Crystal; Space group; Case; Theory; Remark; Cell volume per atom [Å³ per atom]; experiment
TiMnIrSn; F-43m; -; DFT (LDA); -; 14.2; -
NaIrTe2; P6_3/mmc; -1.5% biaxial strain in the (0001) plane; DFT (r2SCAN); -; 25.7; -
CaTl2GeSe4; I-42m; -; DFT (r2SCAN); -; 28.6; -
LaFBr2; P63/mmc; -1.5% uniaxial strain along [11-20]; PBEsol+D3(BJ); doubtful: it relaxed to a cell whose proportions differ from the given one's by over 8%; 24.2; -
platinum; I4/mmm; -; SCAN; -; 14.9; Pt (Fm-3m): volume 15.09 Å³/atom (diffraction)
Hf2InN; R3m; -; r2SCAN+rVV10; -; 16.6; -
GaAl4N2As3; R3m; +1.5% biaxial strain in the (0001) plane; DFT (LDA); -; 17.4; -
Mn2FeAl; P4/mmm; -; SevenNet-0 (machine-learned potential); -; 12.4; -
Sr2Hf3S8; C2/m; at 2 GPa; DFT (r2SCAN); -; 24.7; -
BaSrSnTe3; C2/m; -; MACE-MPA-0 (machine-learned potential); -; 38.7; -
Mg4SSe2Te; C2/m; -; hybrid DFT (HSE06); -; 21.1; -
AuAg4; I4/m; at 10 GPa; DFT (r2SCAN); -; 16.1; -